DFT results

In2AlGaSe4 (P1), -1.6% biaxial strain in the (010) plane by DFT (PBEsol) -> reciprocal of the direction-averaged inverse hole effective mass 0.294 m_e, elastic strain energy 2.454 meV per atom, average in-plane normal stress (+ tensile, − compressive) -0.929 GPa
CdAl$_2$GeO$_6$ (P-3m1), with the lattice vectors of ZnAl$_2$GeO$_6$ by r²SCAN+D3(BJ) -> mean NN distance 1.838 Å, average of the 6 shortest interatomic distances from the Cd site 2.234 Å
Ti$_2$PtPdGa$_2$ (P-6m2) by rSCAN -> average DOS within approximately ±0.2 eV of the Fermi level 0.597 states/eV per atom
Pt$_3$Rh$_2$CuAl$_6$ (Cmmm) by r2SCAN meta-GGA -> cell volume per atom 14 Å^3/atom
CrFe4Rh (F-43m) by r2SCAN meta-GGA -> average DOS within approximately ±0.2 eV of the Fermi level 0.927 states/eV per atom, spin polarisation near the Fermi level 73.28 %, largest local magnetic moment (spin contribution) 3.200 μ_B
SrTaNO$_2$ (P4mm) by HSE06 hybrid DFT -> theoretical band gap 2.7 eV; vs lab value: SrTaNO2 (alloy, I4/mcm): band gap = 2.11 eV
SrAsH (R3m), +0.75% isotropic strain within the (0001) plane by B1WC -> onset of the high-absorption region (α ≥ 10/μm) 2.698 eV, reflectance R at λ = 589 nm 21.79 %, refractive index n (λ = 589 nm) 2.751, extinction coefficient k at 589 nm 0.000, refractive index n (λ = 193 nm) 2.351, extinction coefficient k at 193 nm 1.527
MnMo$_5$ (Cmmm) by PET-OMat-S (machine-learned potential) (remark: not the ground state) -> G$_{VRH}$ 94.87 GPa, Young's modulus (Voigt–Reuss–Hill average) 248.5 GPa, Poisson's ratio (Voigt–Reuss–Hill average) 0.310, polycrystalline longitudinal sound velocity 5.911 km s⁻¹, transverse sound velocity v$_t$ of the polycrystalline aggregate 3.104 km s⁻¹, Debye temperature (elastic) 418.8 K
Cd$_2$Zn$_4$Se$_3$S$_3$ (P1) by Stillinger-Weber (force field) -> cell volume per atom 23 Å^3/atom
Na$_3$TaSe$_4$ (I-42m) by PET-OMAD-S (machine-learned potential) -> C44 2.73 GPa, Poisson's ratio (Voigt–Reuss–Hill average) 0.450, polycrystalline longitudinal sound velocity 2.467 km s⁻¹, transverse sound velocity v$_t$ of the polycrystalline aggregate 0.747 km s⁻¹, Debye temperature (elastic) 79.93 K
Cu$_2$CdSe$_4$ (I4$_1$/a) by SevenNet-l3i5 (machine-learned potential) (remark: doubtful: it relaxed to a cell whose proportions differ from the given one's by over 8%) -> G$_{VRH}$ 7.20 GPa, Young's modulus (Voigt–Reuss–Hill average) 20.51 GPa, C11 63.62 GPa, C12 29.51 GPa, C13 31.51 GPa, C33 99.73 GPa
W$_3$Co$_2$Al$_3$ (P-62m), with the lattice vectors of Ti$_3$Co$_2$Al$_3$ by DFT (PBEsol) -> incompressibility 200 GPa
HgSnBi2 (P4/mmm) by PET-OMat-S (machine-learned potential) -> cell volume per atom 30 Å^3/atom
TaNb$_2$W$_3$Al$_2$ (C2), with the lattice vectors of TaMo$_2$W$_3$Al$_2$ by optB88-vdW -> average DOS within approximately ±0.2 eV of the Fermi level 0.957 states/eV per atom
SbB$_3$N$_2$P$_2$ (P3m1) by DFT (PBEsol) -> theoretical band gap 0.0 eV
In$_5$Ga$_2$PSb$_6$ (R3m), +1% isotropic strain within the (0001) plane by vdW-DF2 -> theoretical band gap 0.0 eV